Calculated properties

## CuYRbBr6 (P1)
HSE06 results
calculated electronic band gap: 2.15 eV

## ordered CuTe0.5S0.5 (R3m)
HSE06 results
calculated electronic band gap: 0.00 eV

## Lu5GaS9 (P-1)
HSE06 results
calculated electronic band gap: 2.75 eV

## Cd2RuF8 (C2/m)
HSE06 results
calculated electronic band gap: 2.59 eV

## NiSi (nickel monosilicide) (C2/m)
r2SCAN results
calculated electronic band gap: 0.00 eV
measured: NiSi (Pnma): band gap 0 eV (a metal, no gap)

## AcBiSnO6 (P-31c)
r2SCAN results
calculated electronic band gap: 2.43 eV

## VAg3KTe4 (R3m)
HSE06 results
calculated electronic band gap: 0.00 eV

## InV2Cl6 (P-31m)
HSE06 results
calculated electronic band gap: 0.00 eV

## AlHf4N2 (Cmcm)
r2SCAN results
calculated electronic band gap: 0.00 eV

## Ra2La2Cu2Ti2O11 (P4/mmm)
HSE06 results
calculated electronic band gap: 2.56 eV

## AuPdTaTi (P4mm)
r2SCAN results
calculated electronic band gap: 0.00 eV

## ZnFe2P2O8 (C2/c)
HSE06 results
calculated electronic band gap: 3.26 eV